ZrSnTe in P4/nmm, neutral Sn_Zr center, 24-atom supercell, referenced to the pure elements by PET-MAD-S 1.6 (machine-learned potential) -> formation energy E_f 2.67 eV
lanthanum copper oxysulfide (LaCuOS) in P4/nmm by r²SCAN -> computed widest DOS gap near the Fermi level EF 1.935 eV, computed occupied-unoccupied gap 1.935 eV [experimental value: band gap 3.14 eV (tetragonal layered LaCuOS-type, powder, optical absorption edge)]
SnSi2Ge3 in P3m1, In substituting for Si (site 2 of 2), 1 in 8 by LDA -> D(E) averaged from about 0.4 eV below to about 0.4 eV above EF 0.131 states/eV per atom
Ge2Si9C in P3m1, neutral V_Si center (site 8 of 9), 48-atom supercell, referenced to the pure elements by PW91 (remark: doubtful: it includes the strain energy of another functional's geometry) -> formation energy E_f 1.52 eV